Calculated properties

[LAK] YInH6O6 (P-6) (remark: doubtful): hole mass (harmonic mean over directions) = 1.281 m_e
[DFT-PBE] ZrVSi2 (Pmmm): bulk modulus = 132 GPa
[rSCAN] Lu2O2Se (P-3m1): volume = 16.2 Å³/atom
[DFT-PBEsol] Zr3TiO8 (Amm2): volume = 10.8 Å³/atom
[PET-OMat-S (machine-learned potential)] MgCdZn2O4 (R3m): volume = 13.4 Å³/atom
[DFT-PBE] Ba3ZrSn2O9 (P-3m1): calculated band gap = 2.49 eV
[DFT (LDA)] GaAl7P8 (R3m): calculated smallest direct gap = 2.028 eV
[GFN1-xTB (tight binding)] SiSn (P63mc), +2% axial strain in the [1-100] direction: lowest optical phonon at the zone centre (negative if imaginary) = 25.09 cm⁻¹
[DFT (r2SCAN)] LiNiP (Pnma) (remark: doubtful: it includes the strain energy of another functional's geometry): energy of formation = -0.72 eV/atom
[DFT-PBE] MnGa2O4 (Fd-3m): lattice constant a = 8.536 Å, density = 5.519 g/cm³, mean distance to the nearest neighbour = 2.031 Å; vs experiment: a = 8.461 Å (spinel)
[r²SCAN+D4] B2Te5 (I4/m) (remark: doubtful): static permittivity = 21.9
[PET-OMAD-S (machine-learned potential)] BaSrTi2O6 (P4mm), -1.2% axial strain in the [100] direction: lowest optical phonon at the zone centre (negative if imaginary) = -102.6 cm⁻¹
[PET-OMAD-S+D3(BJ) (machine-learned potential)] ScVAs2Br2 (Pm), +1% axial strain in the [010] direction: volume = 20.9 Å³/atom
[DFT (r2SCAN)] MgPbZr2S6 (Pmm2): energy of formation = -1.37 eV/atom
[WC] PtPdSe4 (P21/c), -1% axial strain in the [001] direction (remark: doubtful: the gap is so narrow that the bands may be crossed or inverted): calculated band gap = 0.14 eV
[DFT-PBEsol] CdZn2Se2Te (Imm2): volume = 21.2 Å³/atom
[optB88-vdW] simple cubic Sn, initialized in the R-3m phase (remark: doubtful): energy relative to the Pm-3m structure = -14.01 meV/atom
[DFT-PBEsol] SrCa2F6 (P-3m1): calculated band gap = 7.00 eV
[DFT-PBEsol] CoZn3O4 (Pm): lattice constant a = 5.213 Å, lattice constant b = 3.207 Å, lattice constant c = 5.588 Å, density = 5.673 g/cm³, mean distance to the nearest neighbour = 1.956 Å, β of the conventional cell = 90.00 °
[DFT-PBEsol] K2LiFeH6 (P4/mmm): net moment = 0.24 μB/atom
[PET-MAD-S 1.6 (machine-learned potential)] ReSSe, two-dimensional crystal: lowest optical phonon at the zone centre (negative if imaginary) = 184.9 cm⁻¹
[DFT-PBEsol] Ni3TeO6 (R3): volume = 10.2 Å³/atom; vs experiment: volume 10.34 Å³/atom (diffraction)
[PET-OMAD-S (machine-learned potential)] SiC (P3m1), (10-10)-plane biaxial strain: -3%: volume = 9.9 Å³/atom; vs experiment: unstrained SiC (24-layer polytype, R3m): volume 10.37 Å³/atom (diffraction)
[r²SCAN+rVV10] CoSe (Fm-3m), under an applied pressure of 3 GPa: density of states within about 0.2 eV of the Fermi level = 0.954 states/eV per atom, mean Fermi velocity = 5.136 10⁵ m/s